* SrPbTi2O6 (Pmm2, no. 25): DFT-r2SCAN (remark: doubtful) mean electron effective mass 0.75 electron masses
* Sn3CGe2 (P3m1, no. 156): DFT (LDA) (remark: without LO-TO splitting) highest zone-center phonon frequency 546 cm⁻¹
* beta-brass (CuZn): DFT-r2SCAN density of states within about 0.2 eV of the Fermi level 0.237 states/eV per atom, mean Fermi velocity 14.06 10⁵ m/s, shear modulus (Hill average) 38.68 GPa, Young's modulus (Hill average) 105.7 GPa, elastic constant C11 141.8 GPa, elastic constant C12 127.0 GPa [observed: shear modulus = 36.9 GPa (298 K, Hill average of single-crystal elastic constants, ultrasonic), C11 = 129.1 GPa (single crystal), C12 = 109.7 GPa (experiment); CuZn (bcc): Young's modulus = 98.067 GPa (polycrystal)]
* TaNbO5 (I4mm, no. 107): HSE06@PBE calculated band gap 3.14 eV